With r2SCAN+U, we obtain for CuBe2CoO4 (copper beryllium cobalt oxide) (space group R3m) a calculated direct band gap of 2.86 eV.

Calculations on Zn4BiSb7O16 (space group Pm) with HSE06 yield a calculated direct band gap of 3.46 eV.

With r2SCAN+U, we obtain for Fe2PtO5 (iron platinum oxide) (space group C2/c) a calculated direct band gap of 1.59 eV.

With HSE06, we obtain for Re2Mo10ThPbSe6S10 (space group P-1) a calculated direct band gap of 1.62 eV.

Calculations on Hf2CN4 (space group P-3m1) with HSE06 yield a calculated direct band gap of 3.87 eV.

With HSE06, we obtain for Pb3Cd2O8 (lead cadmium oxide) (space group P6_3mc) a calculated direct band gap of 1.23 eV.

Calculations on Al4Rh2O9 (space group C2/m) with HSE06 yield a calculated direct band gap of 3.62 eV, a calculated Eg (with SOC) of 3.62 eV, a D_calc of 5.02 g cm⁻³ and a decomposition energy ΔEd (compound minus competing phases) of 64 meV/atom.

As measured, Bi2O3 (P-421c) has a band gap of 2.58 eV (β, tetragonal). With HSE06, we obtain for Bi2O3 (space group P-421c) a calculated direct band gap of 2.68 eV.

Calculations on BiVO3 (bismuth vanadium oxide) (space group P2_1/c) with r2SCAN+U yield a calculated direct band gap of 1.33 eV.

Calculations on InBaTeI (space group R3m) with HSE06 yield a calculated direct band gap of 2.35 eV and a calculated Eg (with SOC) of 2.24 eV.

Calculations on Cs2ZnSnTe4 (cesium zinc tin telluride) (space group Fddd) with HSE06 yield a calculated direct band gap of 1.81 eV and a calculated Eg (with SOC) of 1.59 eV.

Calculations on TiYSbO6 (space group Pna2_1) with HSE06 yield a calculated direct band gap of 4.51 eV.

With r2SCANh, we obtain for ZnMoN2 (zinc molybdenum nitride) (space group P6_3mc) a calculated direct band gap of 2.04 eV, a calculated Eg (with SOC) of 0.54 eV, a D_calc of 7.55 g cm⁻³ and a decomposition energy ΔEd (compound minus competing phases) of 6 meV/atom.

Calculations on KSiB3 (space group R-3m) with HSE06 yield a calculated direct band gap of 3.26 eV.

Calculations on CsRbHf6O13 (space group Cm) with HSE06 yield a calculated direct band gap of 6.40 eV.

With r2SCAN+U, we obtain for W2V2BiSmO12 (space group P2_1) (remark: 4f levels left out) a calculated direct band gap of 1.26 eV.

Calculations on calcite-type TiBO3 with HSE06 yield a calculated direct band gap of 2.71 eV.

Calculations on CoMnSe2 (cobalt manganese selenide) (space group I-42d) with HSEsol yield a calculated direct band gap of 2.56 eV, a calculated Eg (with SOC) of 2.25 eV, a D_calc of 4.87 g cm⁻³ and a decomposition energy ΔEd (compound minus competing phases) of 18 meV/atom.

With r2SCANh, we obtain for Lu2W2O9 (space group Cmce) a calculated direct band gap of 4.68 eV, a D_calc of 6.38 g cm⁻³ and a decomposition energy ΔEd (compound minus competing phases) of 109 meV/atom.

Experiment gives MoO3 (orthorhombic alpha-MoO3, Pnma) a smallest direct gap of 3.2 eV (nanostructure, diffuse reflectance spectroscopy). With HSE06, we obtain for MoO3 (space group Amm2) a calculated direct band gap of 3.83 eV.

With r2SCAN, we obtain for CaZnO2 (calcium zinc oxide) (space group Cmc2_1) a calculated direct band gap of 2.89 eV.

With HSE06, we obtain for AgNbSe3 (silver niobium selenide) (space group Pnma) a calculated direct band gap of 0.31 eV.

Calculations on NaHg2GaTe4 (sodium mercury gallium telluride) (space group I-42m) with HSE06+D3 yield a calculated direct band gap of 1.01 eV, a calculated Eg (with SOC) of 0.76 eV, a D_calc of 6.36 g cm⁻³ and a decomposition energy ΔEd (compound minus competing phases) of 52 meV/atom.

With HSE06, we obtain for Sn2Ag3Ge3P6 (space group I-43m) a calculated direct band gap of 0.49 eV.

With HSE06, we obtain for Cs4Cu2Cd5S8 (cesium copper cadmium sulfide) (space group Pban) a calculated direct band gap of 2.99 eV.

Calculations on ScOBr (space group Pnma) with HSE06 yield a calculated direct band gap of 4.60 eV and a calculated Eg (with SOC) of 4.55 eV.

Calculations on BeGa2SnO6 (space group Pnma) with HSE06 yield a calculated direct band gap of 4.38 eV, a D_calc of 6.12 g cm⁻³ and a decomposition energy ΔEd (compound minus competing phases) of 9 meV/atom.

Calculations on Os2PoTe3 (space group R-3) with HSE06 yield a calculated direct band gap of 0.39 eV.

With HSE06, we obtain for BeZn3Si2O8 (space group R3) a calculated direct band gap of 5.40 eV.

Calculations on BaPdF4 (barium palladium fluoride) (space group Cmc2_1) with HSE06 yield a calculated direct band gap of 3.81 eV and a calculated Eg (with SOC) of 3.70 eV.

Calculations on InC3Te (space group R-3m) with HSE06 yield a calculated direct band gap of 0.08 eV.

With HSE06, we obtain for Mg3Ta6O11 (magnesium tantalum oxide) (space group P-3m1) a calculated direct band gap of 1.72 eV.